First-principles data

- ordered InAs0.75P0.25 (P-43m): r2SCAN mean electron effective mass 0.02 electron masses
- W2TeO9 (P-3m1): PBE mean electron effective mass 0.60 electron masses
- ordered W0.5Mo0.5SSe (P3m1), +1.5% biaxial strain in the (0001) plane, other dimensions held: GFN1-xTB (tight binding) mean electron effective mass 0.88 electron masses
- ordered Sr0.5Ca0.5SnO3 (P4/mmm): PBE mean electron effective mass 0.19 electron masses
- Mg2GaIn3O8 (R-3m): PBEsol mean electron effective mass 0.25 electron masses
- zinc orthostannate (Pbam): PBEsol mean electron effective mass 0.17 electron masses [experiment: Zn2SnO4 (Fd-3m): electron mass = 0.23 m_e]
- zinc-blende gallium(III) phosphide (F-43m), -2% biaxial strain in the (110) plane: PBEsol mean electron effective mass 0.37 electron masses [experiment: unstrained GaP (zincblende, F-43m): electron mass = 0.35 m_e]
- K2TlScBr6 (Fm-3m): PBEsol mean electron effective mass 1.03 electron masses
- LiNbO3-type magnesium metasilicate, +2.4% biaxial strain in the (0001) plane, other dimensions held: r2SCAN mean electron effective mass 0.41 electron masses
- ordered Cd0.5Zn0.5S0.5Se0.5 (P3m1), +0.75% biaxial strain in the (0001) plane: r2SCAN mean electron effective mass 0.14 electron masses
- ordered AlSb0.25As0.75 (P-43m): PBEsol mean electron effective mass 0.13 electron masses
- cubic perovskite CaSnO3 (Pm-3m), at 1.5 GPa: PBE mean electron effective mass 0.21 electron masses
- SnSi2C3 (I-4m2), -2.4% biaxial strain in the (001) plane: PBEsol mean electron effective mass 0.30 electron masses
- HfMoO5 (Pm), -1.5% biaxial strain in the (001) plane: PBEsol (remark: doubtful) mean electron effective mass 0.64 electron masses
- CdZn3S4 (P3m1), +6.75% shear strain between [0001] and [11-20]: revPBE+D3(BJ) mean electron effective mass 0.17 electron masses
- MgZn5O6 (Cm), -1.2% uniaxial strain along [100]: PBE mean electron effective mass 0.19 electron masses
- ordered Ge0.5Si0.5O2 (F-43m): PBE mean electron effective mass 0.48 electron masses
- GePSe3 (P21/c): PBEsol mean electron effective mass 0.71 electron masses
- K3TaO8 (I-42m): PBEsol mean electron effective mass 1.47 electron masses
- InPO3 (R3m): r2SCAN mean electron effective mass 0.21 electron masses
- MgZnSc4O8 (F-43m), +2.4% uniaxial strain along [001]: GLLB-SC mean electron effective mass 0.56 electron masses
- lanthanum aluminum oxide (I4/mcm), +3% shear strain between [110] and [001]: PBEsol mean electron effective mass 0.65 electron masses
- ordered Hf0.75Ti0.25S2 (P-4m2): PBE mean electron effective mass 0.20 electron masses
- cubic SrTiO3 (Pm-3m): PBEsol mean electron effective mass 0.55 electron masses [experiment: electron mass = 1.5 mₑ (a cyclotron mass, at a low temperature, by quantum oscillations, on electron-doped single crystals)]
- Ca2BiNbO6 (Amm2), on the lattice of Sr2BiNbO6: PBEsol mean electron effective mass 1.04 electron masses
- HfSiC2 (P3m1), +3% biaxial strain in the (0001) plane: PBE (remark: doubtful) mean electron effective mass 0.63 electron masses
- LaTa3O9 (C2/m): PBEsol (remark: doubtful) mean electron effective mass 0.46 electron masses
- YB3O6 (Ibam), -1.2% biaxial strain in the (100) plane: r2SCAN+SOC mean electron effective mass 0.93 electron masses
- InGa3Se3S (P3m1), at 1.5 GPa: PBEsol+D3(BJ) mean electron effective mass 0.11 electron masses
- Tl3AsSe2S (Cm), -1.6% uniaxial strain along [001]: PBE mean electron effective mass 0.46 electron masses
- hexagonal gadolinium(III) oxide, -3% uniaxial strain along [11-20], other dimensions held: PBEsol (remark: doubtful) mean electron effective mass 3.27 electron masses
- TiSiC2 (P63mc), +1.12% shear strain between [1-100] and [0001]: PBE mean electron effective mass 0.38 electron masses